Computed values

MgSeS [P2_13, No. 198] / r2SCAN+rVV10 / density: 3.66 g/cm³ / energy above competing phases: 74 meV/atom / cohesive energy: 3.59 eV/atom
IrZrSb [F-43m, No. 216], element: Sb / PBEsol, harmonic / root-mean-square displacement of Sb along one axis at 298 K by PBEsol: 0.062 Å
Al2MgSiAs4 [I-4, No. 82] / r2SCAN+rVV10 (remark: without LO-TO splitting) / highest zone-center phonon: 408 cm-1
Li6RbTe [P4/mmm, No. 123] / r2SCAN+rVV10 / magnetic moment: 0.11 μB/atom
BeMg2C [P6_3/mmc, No. 194] / r²SCAN / magnetic moment: 0.00 μB/atom
Ti15Nd14O39S12 [C2, No. 5] / r²SCAN / formation energy: -3.21 eV/atom
CsBF4 [I4/mcm, No. 140] / r²SCAN / volume: 18.0 Å³/atom [experiment: CsBF4 (Pnma): volume = 18.12 Å³/atom (diffraction)]
Pb2CdCa [P4/mmm, No. 123] / r²SCAN / calculated band gap: 0.00 eV
BaSrSbO4 [P1] / r2SCAN+rVV10 with independent particles and HSE06's gap, at 589 nm / birefringence at 589 nm, if that lies below the direct gap: 0.155 / refractive index at 589 nm, if that lies below the direct gap: 2.18
AgZr2 [I4/mmm, No. 139] / r²SCAN / phonon-limited resistivity at 300 K along the best direction in r2SCAN: 22.67 μΩ cm / ratio of the highest to the lowest resistivity by direction in r2SCAN: 1.29 / phonon-limited resistivity at 77 K by Ziman's formula in r2SCAN: 5.10 μΩ cm / rise of the phonon-limited resistivity with temperature at 300 K in r2SCAN: 0.35 % per K / Drude lifetime of the electrons at 300 K in r2SCAN: 12.4 fs / plasma energy in r2SCAN: 3.85 eV
PbO [R-3, No. 148] / PBE / calculated least direct gap: 2.47 eV [experiment: PbO (P4/nmm): smallest direct gap = 2.84 eV (300 K, optical absorption)]
InPt2Y2 [P4/mbm, No. 127] / r²SCAN / share of sunlight that a flat surface absorbs: 40 % / plasmonic quality −ε1/ε2 at 250 nm: 0.43 / reflectance at 250 nm: 45 % / transmittance of daylight through a film 10 nm thick: 28 %
LiCu2VS4 [P-42m], temperature: 300 / r²SCAN / lattice thermal conductivity in its best direction at 300 K by the Boltzmann equation in r2SCAN: 10.33 W/(m K) / mean lattice thermal conductivity with one isotope of each element at 300 K by the Boltzmann equation in r2SCAN: 8.30 W/(m K) / share of the heat-carrying phonons' scattering that is by four-phonon collisions at 300 K by the Boltzmann equation in r2SCAN: 15 % / free path beyond which half of the heat is carried at 300 K by the Boltzmann equation in r2SCAN: 86.5 nm
Sc2GeSi2 [Pmmn, No. 59] / r²SCAN / volume: 17.9 Å³/atom
B2O3 [R3] / r²SCAN / calculated band gap: 6.90 eV [experiment: B2O3 (amorphous): optical gap = 7.2 eV (UV absorption edge)]
V2OBr4 [C2/m] / r2SCAN+rVV10 / density-of-states mass of the electrons: 16.04 mₑ / electron mass in the lightest direction: 15.43 mₑ / electron mass in the heaviest direction: 36.58 mₑ / electrons' distance to the next band at their edge: 0.10 eV / density-of-states mass of the holes: 5.75 mₑ / hole mass in the lightest direction: 3.65 mₑ